Simulation summary

La3VC3 (lanthanum vanadium carbide) (Cmcm); DFT (r2SCAN); volume per atom 19 Å^3/atom
Zn2BeH2F4 (C2); DFT (r2SCAN); E_f -2.0 eV atom⁻¹
La2Ge2I (P63/mmc); r2SCAN+rVV10; largest principal value of the plasma frequency tensor 3.72 eV; middle plasma frequency divided by the lowest 2.0
cesium molybdenyl iodate (Pna21); DFT (r2SCAN); crystallographic density D_x 4.85 g/cm3; energy relative to competing phases -15 meV atom⁻¹; atomisation energy per atom 4.24 eV atom⁻¹
CaZn2As2 (calcium zinc arsenide) (P-3m1); hybrid DFT (HSE06); volume per atom 21 Å^3/atom; vs expt.: volume = 21.03 Å³/atom (diffraction)
Cu2InGaO4 (copper indium gallium oxide) (R-3m); DFT (r2SCAN); highest zone-centre vibrational wavenumber excluding the longitudinal-optical (LO) shift 739 cm⁻¹; strongest Raman mode frequency 693 cm⁻¹; differential Raman cross-section per unit volume of the most intense peak above 50 cm⁻¹ 33.7 10⁻⁹ per cm and steradian; total Raman dS/dΩ (non-LO modes with ω > 50 cm⁻¹) 81.6 10⁻⁹ per cm and steradian; area of the strongest Raman peak normalized to the total area above 50 cm⁻¹ (LO phonons omitted) 41 %
NaTa(BO3)2 (R-3), temperature: 300; Boltzmann equation in PET-MAD, on a structure that the potential relaxed and DFT didn't; MLIP-BTE fraction of phonon thermal conductivity arising from intermode tunneling at room temperature 4 %; relative contribution of four-phonon processes to the scattering of heat-carrying modes at room temperature, from the Boltzmann transport equation with a machine-learned potential 10 %; thermal-conductivity-weighted median phonon mean free path at room temperature from the BTE with a machine-learning interatomic potential 25.5 nm
PdBe3 (I4/mmm); DFT (r2SCAN); E_f -0.3 eV atom⁻¹
antiperovskite Sc3InN (Pm-3m); DFT (r2SCAN); crystallographic density D_x 4.94 g/cm3; energy relative to competing phases -112 meV atom⁻¹; D(E_F) 0.47 per eV per atom
LiPdAs (lithium palladium arsenide) (F-43m); DFT (r2SCAN); calculated VBM–CBM gap 0.0 eV
TlScSe2 (thallium scandium selenide) (R-3m); r2SCAN+rVV10, harmonic; r2SCAN-calculated lowest optical vibrational frequency at Γ (minus sign for imaginary modes) 48 cm⁻¹; highest Γ-point phonon frequency without LO-TO splitting (r2SCAN) 271 cm⁻¹; lowest r2SCAN vibrational frequency among modes that double the unit cell (negative for an imaginary mode) 33 cm⁻¹; largest imaginary phonon frequency (r2SCAN, given as negative, 0 if none) 0 cm⁻¹; r2SCAN+rVV10 maximum phonon frequency ω_max 296 cm⁻¹; r2SCAN phonon frequency averaged over all modes 125 cm⁻¹
intermetallic Mg2PtGa (Fm-3m); DFT (r2SCAN); E_f -0.5 eV atom⁻¹